Calculated properties

Task: estimate the GFN1-xTB (tight binding) result for orthorhombic B4N3As (Pmm2) (+1% (100) biaxial strain).
Answer: calculated lowest direct bandgap 2.048 eV

Q: What does PBEsol give for tetragonal Cu2CdO4 (I41/amd) (remark: doubtful: it includes the strain energy of another functional's geometry)?
A: The formation energy from the elements is -0.6 eV/atom.

Q: What does PET-OMat-S (machine-learned potential) give for trigonal In2AuSb3 (P-3m1)?
A: The B0 is 46 GPa.

Task: estimate the PET-OMat-S (machine-learned potential) result for rhombohedral TiBiFe2O6 (R3).
Answer: arithmetic mean of the Voigt and Reuss shear moduli 36.63 GPa, modulus of elasticity (Hill average) 101.0 GPa, elastic constant C11 238.9 GPa, elastic constant C12 130.9 GPa, elastic constant C13 94.66 GPa and elastic constant C33 165.8 GPa

Task: estimate the PBE result for RuPd3Si8 (C2/m) (at 4.5 GPa).
Answer: average DOS within approximately ±0.4 eV of the Fermi level 0.240 states/eV per atom

Task: estimate the MACE-MPA-0 (machine-learned potential) result for AgBiO2 (C2/c) (on the lattice of NaBiO2) (remark: without LO-TO splitting).
Answer: highest-frequency Γ mode without LO–TO splitting 406 cm-1

Q: What does PBEsol give for rhombohedral K4ZnP2 (R-3m) (+0.5% (0001) biaxial strain)?
A: The cell parameter a is 5.605 Å, the unit-cell edge length c is 25.87 Å, the calculated density is 2.008 g/cm³, the mean NN distance is 2.811 Å, the min. K–1NN distance is 3.201 Å and the longest K–neighbour distance in the first coordination sphere is 3.896 Å.
When unstrained K4ZnP2 (R-3m) is measured, a = 5.664, c = 26.101 Å (diffraction).

Q: What does HSE06 give for a 2D sheet of Bi2S3 (ε_biax = +1% in plane)?
A: The electron affinity χ is 4.3 eV.